{"compound": "CaWO4", "space_group": "I4_1/a, tetragonal", "system": "temperature: 300", "method": "Boltzmann equation in the hybrid HSE06", "mean lattice thermal conductivity at 300 K by the Boltzmann equation in HSE06 [W/(m K)]": 2.37, "lattice thermal conductivity in its worst direction at 300 K by the Boltzmann equation in HSE06 [W/(m K)]": 2.30, "ratio of the best direction's lattice thermal conductivity to the worst's at 300 K by the Boltzmann equation in HSE06": 1.05, "mean width of the phonons, as a share of their frequency, at 300 K by the Boltzmann equation in HSE06 [%]": 3.16, "share of the lattice thermal conductivity that is tunnelling between modes at 300 K by the Boltzmann equation in HSE06 [%]": 14.64, "experiment": "thermal conductivity = 4.6 W/(m K) (single crystal)"}
{"compound": "SrSnGeO5", "space_group": "C2/c", "system": "temperature: 300", "method": "Boltzmann equation in the hybrid HSE06", "mean lattice thermal conductivity at 300 K by the Boltzmann equation in HSE06 [W/(m K)]": 4.16, "lattice thermal conductivity in HSE06 at 300 K in the worst direction [W/(m K)]": 3.24, "ratio of the best direction's lattice thermal conductivity to the worst's at 300 K by the Boltzmann equation in HSE06": 1.70, "mean width of the phonons, as a share of their frequency, at 300 K by the Boltzmann equation in HSE06 [%]": 2.23, "share of the lattice thermal conductivity that is tunnelling between modes at 300 K by the Boltzmann equation in HSE06 [%]": 10.19}
{"compound": "Ca5Sb2Te2", "space_group": "C2/m, monoclinic", "system": "temperature: 300", "method": "Boltzmann equation in the hybrid HSE06", "mean lattice thermal conductivity at 300 K by the Boltzmann equation in HSE06 [W/(m K)]": 2.41, "lattice thermal conductivity in HSE06 at 300 K in the worst direction [W/(m K)]": 1.56, "ratio of the lattice thermal conductivity in HSE06 at 300 K in the best direction to that in the worst": 2.05, "mean width of the phonons, as a share of their frequency, in HSE06 at 300 K [%]": 2.3, "share of the lattice thermal conductivity that is tunnelling between modes at 300 K by the Boltzmann equation in HSE06 [%]": 4.62}
{"compound": "normal spinel MgAl2O4", "system": "temperature: 300", "method": "Boltzmann equation in the hybrid HSE06", "mean lattice thermal conductivity at 300 K by the Boltzmann equation in HSE06 [W/(m K)]": 36.16, "lattice thermal conductivity in its worst direction at 300 K by the Boltzmann equation in HSE06 [W/(m K)]": 36.16, "ratio of the best direction's lattice thermal conductivity to the worst's at 300 K by the Boltzmann equation in HSE06": 1.00, "mean width of the phonons, as a share of their frequency, at 300 K by the Boltzmann equation in HSE06 [%]": 0.79, "share of the lattice thermal conductivity that is tunnelling between modes at 300 K by the Boltzmann equation in HSE06 [%]": 3.45, "experiment": "thermal conductivity = 15 W/(m K) (ceramic)"}
{"compound": "GaGeTe", "space_group": "R-3m, rhombohedral", "system": "temperature: 300", "method": "Boltzmann equation in the hybrid HSE06+D3", "mean lattice thermal conductivity at 300 K by the Boltzmann equation in HSE06 [W/(m K)]": 13.86, "lattice thermal conductivity in its worst direction at 300 K by the Boltzmann equation in HSE06 [W/(m K)]": 3.42, "ratio of the best direction's lattice thermal conductivity to the worst's at 300 K by the Boltzmann equation in HSE06": 5.57, "mean width of the phonons, as a share of their frequency, at 300 K by the Boltzmann equation in HSE06 [%]": 0.52, "share of the lattice thermal conductivity that is tunnelling between modes at 300 K by the Boltzmann equation in HSE06 [%]": 0.29}
{"compound": "painite (CaAl9ZrO15(BO3))", "system": "temperature: 300", "method": "Boltzmann equation in the hybrid HSE06", "mean lattice thermal conductivity at 300 K by the Boltzmann equation in HSE06 [W/(m K)]": 6.29, "mean width of the phonons, as a share of their frequency, at 300 K by the Boltzmann equation in HSE06 [%]": 1.24, "share of the lattice thermal conductivity that is tunnelling between modes at 300 K by the Boltzmann equation in HSE06 [%]": 16.80}
{"compound": "BaTe2", "space_group": "I4/mcm, tetragonal", "system": "temperature: 300", "method": "Boltzmann equation in the hybrid HSE06", "mean lattice thermal conductivity at 300 K by the Boltzmann equation in HSE06 [W/(m K)]": 1.31, "lattice thermal conductivity in its worst direction at 300 K by the Boltzmann equation in HSE06 [W/(m K)]": 1.29, "ratio of the best direction's lattice thermal conductivity to the worst's at 300 K by the Boltzmann equation in HSE06": 1.02, "mean width of the phonons, as a share of their frequency, at 300 K by the Boltzmann equation in HSE06 [%]": 3.00, "share of the lattice thermal conductivity that is tunnelling between modes at 300 K by the Boltzmann equation in HSE06 [%]": 8.00}
{"compound": "Mn3TeO6", "space_group": "R-3, rhombohedral", "system": "temperature: 300", "method": "Boltzmann equation in the hybrid HSE06", "remark": "without scattering by spins", "mean lattice thermal conductivity at 300 K by the Boltzmann equation in HSE06 [W/(m K)]": 3.33, "lattice thermal conductivity in its worst direction at 300 K by the Boltzmann equation in HSE06 [W/(m K)]": 3.15, "ratio of the best direction's lattice thermal conductivity to the worst's at 300 K by the Boltzmann equation in HSE06": 1.08}
{"compound": "BaZnGeSe4", "space_group": "Ama2", "system": "temperature: 300, grain: 20", "method": "Boltzmann equation in the hybrid HSE06", "mean lattice thermal conductivity at 300 K by the Boltzmann equation in HSE06 [W/(m K)]": 1.59, "lattice thermal conductivity in its worst direction at 300 K by the Boltzmann equation in HSE06 [W/(m K)]": 1.06, "ratio of the best direction's lattice thermal conductivity to the worst's at 300 K by the Boltzmann equation in HSE06": 1.79, "mean width of the phonons, as a share of their frequency, at 300 K by the Boltzmann equation in HSE06 [%]": 2.22, "share of the lattice thermal conductivity that is tunnelling between modes at 300 K by the Boltzmann equation in HSE06 [%]": 5.88, "mean lattice thermal conductivity in HSE06 at 300 K in grains of 20 nm [W/(m K)]": 0.692}
{"compound": "TaVO4", "space_group": "I4_1md, tetragonal", "system": "temperature: 300", "method": "Boltzmann equation in the hybrid HSE06", "remark": "without scattering by spins", "mean lattice thermal conductivity at 300 K by the Boltzmann equation in HSE06 [W/(m K)]": 12.56, "lattice thermal conductivity in its worst direction at 300 K by the Boltzmann equation in HSE06 [W/(m K)]": 12.23, "ratio of the best direction's lattice thermal conductivity to the worst's at 300 K by the Boltzmann equation in HSE06": 1.04}
{"compound": "pyrite-type SiN2", "system": "temperature: 300", "method": "Boltzmann equation in the hybrid HSE06", "mean lattice thermal conductivity at 300 K by the Boltzmann equation in HSE06 [W/(m K)]": 239.00, "lattice thermal conductivity in its worst direction at 300 K by the Boltzmann equation in HSE06 [W/(m K)]": 239.00, "ratio of the best direction's lattice thermal conductivity to the worst's at 300 K by the Boltzmann equation in HSE06": 1.00, "mean width of the phonons, as a share of their frequency, at 300 K by the Boltzmann equation in HSE06 [%]": 0.13, "share of the lattice thermal conductivity that is tunnelling between modes at 300 K by the Boltzmann equation in HSE06 [%]": 0.40}
{"compound": "TiGeO4", "space_group": "Cmmm, orthorhombic", "system": "temperature: 300", "method": "Boltzmann equation in the hybrid HSE06", "mean lattice thermal conductivity at 300 K by the Boltzmann equation in HSE06 [W/(m K)]": 19.04, "lattice thermal conductivity in its worst direction at 300 K by the Boltzmann equation in HSE06 [W/(m K)]": 14.19, "ratio of the best direction's lattice thermal conductivity to the worst's at 300 K by the Boltzmann equation in HSE06": 1.89, "mean width of the phonons, as a share of their frequency, at 300 K by the Boltzmann equation in HSE06 [%]": 2.40, "share of the lattice thermal conductivity that is tunnelling between modes at 300 K by the Boltzmann equation in HSE06 [%]": 2.56}
{"compound": "double perovskite Ba2ScTaO6", "space_group": "Fm-3m", "system": "temperature: 300", "method": "Boltzmann equation in the hybrid HSE06", "mean lattice thermal conductivity at 300 K by the Boltzmann equation in HSE06 [W/(m K)]": 6.92, "lattice thermal conductivity in its worst direction at 300 K by the Boltzmann equation in HSE06 [W/(m K)]": 6.92, "ratio of the best direction's lattice thermal conductivity to the worst's at 300 K by the Boltzmann equation in HSE06": 1.00, "mean width of the phonons, as a share of their frequency, at 300 K by the Boltzmann equation in HSE06 [%]": 1.87, "share of the lattice thermal conductivity that is tunnelling between modes at 300 K by the Boltzmann equation in HSE06 [%]": 5.47}
{"compound": "pseudobrookite-type Sc2TiO5", "system": "temperature: 300", "method": "Boltzmann equation in the hybrid HSE06", "mean lattice thermal conductivity at 300 K by the Boltzmann equation in HSE06 [W/(m K)]": 9.24, "lattice thermal conductivity in its worst direction at 300 K by the Boltzmann equation in HSE06 [W/(m K)]": 8.51, "ratio of the best direction's lattice thermal conductivity to the worst's at 300 K by the Boltzmann equation in HSE06": 1.13, "mean width of the phonons, as a share of their frequency, in HSE06 at 300 K [%]": 2.5, "share of the lattice thermal conductivity that is tunnelling between modes in HSE06 at 300 K [%]": 7.56}
{"compound": "CdZn2S3", "space_group": "Cc, monoclinic", "system": "temperature: 300", "method": "Boltzmann equation in the hybrid HSE06", "mean lattice thermal conductivity at 300 K by the Boltzmann equation in HSE06 [W/(m K)]": 12.02, "lattice thermal conductivity in its worst direction at 300 K by the Boltzmann equation in HSE06 [W/(m K)]": 11.29, "ratio of the best direction's lattice thermal conductivity to the worst's at 300 K by the Boltzmann equation in HSE06": 1.14, "mean width of the phonons, as a share of their frequency, at 300 K by the Boltzmann equation in HSE06 [%]": 1.47, "share of the lattice thermal conductivity that is tunnelling between modes at 300 K by the Boltzmann equation in HSE06 [%]": 1.12}
{"compound": "GaAl2P3", "space_group": "P3m1", "system": "temperature: 300", "method": "Boltzmann equation in the hybrid HSE06", "mean lattice thermal conductivity at 300 K by the Boltzmann equation in HSE06 [W/(m K)]": 53.39, "lattice thermal conductivity in HSE06 at 300 K in the worst direction [W/(m K)]": 38.55, "ratio of the lattice thermal conductivity in HSE06 at 300 K in the best direction to that in the worst": 1.58, "mean width of the phonons, as a share of their frequency, in HSE06 at 300 K [%]": 0.4, "share of the lattice thermal conductivity that is tunnelling between modes at 300 K by the Boltzmann equation in HSE06 [%]": 0.30}
{"compound": "MgGeAs2", "space_group": "I-42d, tetragonal", "system": "temperature: 300", "method": "Boltzmann equation in the hybrid HSE06", "mean lattice thermal conductivity at 300 K by the Boltzmann equation in HSE06 [W/(m K)]": 15.75, "lattice thermal conductivity in its worst direction at 300 K by the Boltzmann equation in HSE06 [W/(m K)]": 15.05, "ratio of the best direction's lattice thermal conductivity to the worst's at 300 K by the Boltzmann equation in HSE06": 1.14, "mean width of the phonons, as a share of their frequency, at 300 K by the Boltzmann equation in HSE06 [%]": 0.61, "share of the lattice thermal conductivity that is tunnelling between modes at 300 K by the Boltzmann equation in HSE06 [%]": 1.02}
{"compound": "MgZnTe2", "space_group": "P-4m2, tetragonal", "system": "temperature: 300", "method": "Boltzmann equation in the hybrid HSE06", "mean lattice thermal conductivity at 300 K by the Boltzmann equation in HSE06 [W/(m K)]": 11.71, "lattice thermal conductivity in its worst direction at 300 K by the Boltzmann equation in HSE06 [W/(m K)]": 10.64, "ratio of the best direction's lattice thermal conductivity to the worst's at 300 K by the Boltzmann equation in HSE06": 1.15, "mean width of the phonons, as a share of their frequency, at 300 K by the Boltzmann equation in HSE06 [%]": 0.86, "share of the lattice thermal conductivity that is tunnelling between modes at 300 K by the Boltzmann equation in HSE06 [%]": 0.37}
{"compound": "Ruddlesden-Popper Ba2ZrO4", "space_group": "I4/mmm, tetragonal", "system": "temperature: 300", "method": "Boltzmann equation in the hybrid HSE06", "mean lattice thermal conductivity at 300 K by the Boltzmann equation in HSE06 [W/(m K)]": 3.23, "lattice thermal conductivity in its worst direction at 300 K by the Boltzmann equation in HSE06 [W/(m K)]": 2.65, "ratio of the best direction's lattice thermal conductivity to the worst's at 300 K by the Boltzmann equation in HSE06": 1.33, "mean width of the phonons, as a share of their frequency, at 300 K by the Boltzmann equation in HSE06 [%]": 5.25, "share of the lattice thermal conductivity that is tunnelling between modes at 300 K by the Boltzmann equation in HSE06 [%]": 9.86}
{"compound": "MgAgAs-type HfNiSn", "system": "temperature: 300", "method": "Boltzmann equation in the hybrid HSE06", "mean lattice thermal conductivity at 300 K by the Boltzmann equation in HSE06 [W/(m K)]": 18.84, "lattice thermal conductivity in its worst direction at 300 K by the Boltzmann equation in HSE06 [W/(m K)]": 18.84, "ratio of the best direction's lattice thermal conductivity to the worst's at 300 K by the Boltzmann equation in HSE06": 1.00, "mean width of the phonons, as a share of their frequency, at 300 K by the Boltzmann equation in HSE06 [%]": 0.52, "share of the lattice thermal conductivity that is tunnelling between modes at 300 K by the Boltzmann equation in HSE06 [%]": 0.39, "experiment": "thermal conductivity = 7 W/(m K) (half-Heusler, MgAgAs type, 298 K)"}
{"compound": "γ-WO3", "system": "temperature: 300", "method": "Boltzmann equation in the hybrid HSE06", "mean lattice thermal conductivity at 300 K by the Boltzmann equation in HSE06 [W/(m K)]": 9.05, "lattice thermal conductivity in its worst direction at 300 K by the Boltzmann equation in HSE06 [W/(m K)]": 5.93, "ratio of the best direction's lattice thermal conductivity to the worst's at 300 K by the Boltzmann equation in HSE06": 2.28, "mean width of the phonons, as a share of their frequency, at 300 K by the Boltzmann equation in HSE06 [%]": 2.47, "share of the lattice thermal conductivity that is tunnelling between modes at 300 K by the Boltzmann equation in HSE06 [%]": 10.54}
{"compound": "TlDyTe2", "space_group": "R-3m, rhombohedral", "system": "temperature: 300", "method": "Boltzmann equation in the hybrid HSE06", "mean lattice thermal conductivity at 300 K by the Boltzmann equation in HSE06 [W/(m K)]": 0.80, "lattice thermal conductivity in its worst direction at 300 K by the Boltzmann equation in HSE06 [W/(m K)]": 0.62, "ratio of the best direction's lattice thermal conductivity to the worst's at 300 K by the Boltzmann equation in HSE06": 1.43, "mean width of the phonons, as a share of their frequency, at 300 K by the Boltzmann equation in HSE06 [%]": 3.80, "share of the lattice thermal conductivity that is tunnelling between modes at 300 K by the Boltzmann equation in HSE06 [%]": 8.00}
{"compound": "Cu2HgGeTe3S", "space_group": "Cm, monoclinic", "system": "temperature: 300", "method": "Boltzmann equation in the hybrid HSE06", "remark": "k-mesh untested", "mean lattice thermal conductivity at 300 K by the Boltzmann equation in HSE06 [W/(m K)]": 1.49, "lattice thermal conductivity in its worst direction at 300 K by the Boltzmann equation in HSE06 [W/(m K)]": 1.33, "ratio of the best direction's lattice thermal conductivity to the worst's at 300 K by the Boltzmann equation in HSE06": 1.18}
{"compound": "KSnAs", "space_group": "P63mc", "system": "temperature: 300", "method": "Boltzmann equation in the hybrid HSE06", "mean lattice thermal conductivity at 300 K by the Boltzmann equation in HSE06 [W/(m K)]": 3.10, "lattice thermal conductivity in its worst direction at 300 K by the Boltzmann equation in HSE06 [W/(m K)]": 1.62, "ratio of the best direction's lattice thermal conductivity to the worst's at 300 K by the Boltzmann equation in HSE06": 2.37, "mean width of the phonons, as a share of their frequency, at 300 K by the Boltzmann equation in HSE06 [%]": 1.62, "share of the lattice thermal conductivity that is tunnelling between modes at 300 K by the Boltzmann equation in HSE06 [%]": 2.07}
{"compound": "BaHfSi3O9", "space_group": "P-6c2, hexagonal", "system": "temperature: 300", "method": "Boltzmann equation in the hybrid HSE06", "mean lattice thermal conductivity at 300 K by the Boltzmann equation in HSE06 [W/(m K)]": 2.60, "lattice thermal conductivity in its worst direction at 300 K by the Boltzmann equation in HSE06 [W/(m K)]": 2.15, "ratio of the best direction's lattice thermal conductivity to the worst's at 300 K by the Boltzmann equation in HSE06": 1.64, "mean width of the phonons, as a share of their frequency, at 300 K by the Boltzmann equation in HSE06 [%]": 1.72, "share of the lattice thermal conductivity that is tunnelling between modes at 300 K by the Boltzmann equation in HSE06 [%]": 10.45}
{"compound": "GaSiO3", "space_group": "P-31m, trigonal", "system": "temperature: 300", "method": "Boltzmann equation in the hybrid HSE06", "mean lattice thermal conductivity at 300 K by the Boltzmann equation in HSE06 [W/(m K)]": 44.09, "lattice thermal conductivity in its worst direction at 300 K by the Boltzmann equation in HSE06 [W/(m K)]": 30.78, "ratio of the best direction's lattice thermal conductivity to the worst's at 300 K by the Boltzmann equation in HSE06": 1.65, "mean width of the phonons, as a share of their frequency, at 300 K by the Boltzmann equation in HSE06 [%]": 0.71}
{"compound": "antiperovskite Ca3SnO", "space_group": "Pm-3m", "system": "temperature: 300", "method": "Boltzmann equation in the hybrid HSE06", "mean lattice thermal conductivity at 300 K by the Boltzmann equation in HSE06 [W/(m K)]": 6.25, "lattice thermal conductivity in its worst direction at 300 K by the Boltzmann equation in HSE06 [W/(m K)]": 6.25, "ratio of the best direction's lattice thermal conductivity to the worst's at 300 K by the Boltzmann equation in HSE06": 1.00, "mean width of the phonons, as a share of their frequency, at 300 K by the Boltzmann equation in HSE06 [%]": 1.73, "share of the lattice thermal conductivity that is tunnelling between modes at 300 K by the Boltzmann equation in HSE06 [%]": 4.09, "experiment": "Ca3SnO (Pm-3m): thermal conductivity = 1.7 W/(m K) (polycrystal, doped, 290 K, four-contact measurement)"}
{"compound": "Zn5OS4", "space_group": "I-4m2, tetragonal", "system": "temperature: 300", "method": "Boltzmann equation in the hybrid HSE06", "mean lattice thermal conductivity at 300 K by the Boltzmann equation in HSE06 [W/(m K)]": 14.55, "lattice thermal conductivity in its worst direction at 300 K by the Boltzmann equation in HSE06 [W/(m K)]": 12.58, "ratio of the best direction's lattice thermal conductivity to the worst's at 300 K by the Boltzmann equation in HSE06": 1.23, "mean width of the phonons, as a share of their frequency, at 300 K by the Boltzmann equation in HSE06 [%]": 2.39, "share of the lattice thermal conductivity that is tunnelling between modes at 300 K by the Boltzmann equation in HSE06 [%]": 1.75}
{"compound": "LiVF3", "space_group": "R3c", "system": "temperature: 300", "method": "Boltzmann equation in the hybrid HSE06", "remark": "without scattering by spins", "mean lattice thermal conductivity at 300 K by the Boltzmann equation in HSE06 [W/(m K)]": 3.61, "lattice thermal conductivity in its worst direction at 300 K by the Boltzmann equation in HSE06 [W/(m K)]": 3.47, "ratio of the best direction's lattice thermal conductivity to the worst's at 300 K by the Boltzmann equation in HSE06": 1.12}
{"compound": "orthorhombic MgSiN2", "system": "temperature: 300", "method": "Boltzmann equation in the hybrid HSE06", "mean lattice thermal conductivity at 300 K by the Boltzmann equation in HSE06 [W/(m K)]": 58.52, "lattice thermal conductivity in its worst direction at 300 K by the Boltzmann equation in HSE06 [W/(m K)]": 53.64, "ratio of the best direction's lattice thermal conductivity to the worst's at 300 K by the Boltzmann equation in HSE06": 1.14, "mean width of the phonons, as a share of their frequency, at 300 K by the Boltzmann equation in HSE06 [%]": 0.40, "share of the lattice thermal conductivity that is tunnelling between modes at 300 K by the Boltzmann equation in HSE06 [%]": 1.00, "experiment": "thermal conductivity = 23 W/(m K) (ceramic, 300 K)"}
{"compound": "NaMnCl3", "space_group": "R-3", "system": "temperature: 300", "method": "Boltzmann equation in the hybrid HSE06", "remark": "without scattering by spins", "mean lattice thermal conductivity at 300 K by the Boltzmann equation in HSE06 [W/(m K)]": 1.13, "lattice thermal conductivity in its worst direction at 300 K by the Boltzmann equation in HSE06 [W/(m K)]": 0.91, "ratio of the best direction's lattice thermal conductivity to the worst's at 300 K by the Boltzmann equation in HSE06": 1.36}
{"compound": "Li3AlH6", "space_group": "R-3", "system": "temperature: 300", "method": "Boltzmann equation in the hybrid HSE06", "mean lattice thermal conductivity at 300 K by the Boltzmann equation in HSE06 [W/(m K)]": 6.15, "lattice thermal conductivity in its worst direction at 300 K by the Boltzmann equation in HSE06 [W/(m K)]": 6.14, "ratio of the best direction's lattice thermal conductivity to the worst's at 300 K by the Boltzmann equation in HSE06": 1.00, "mean width of the phonons, as a share of their frequency, at 300 K by the Boltzmann equation in HSE06 [%]": 6.20, "share of the lattice thermal conductivity that is tunnelling between modes at 300 K by the Boltzmann equation in HSE06 [%]": 11.00}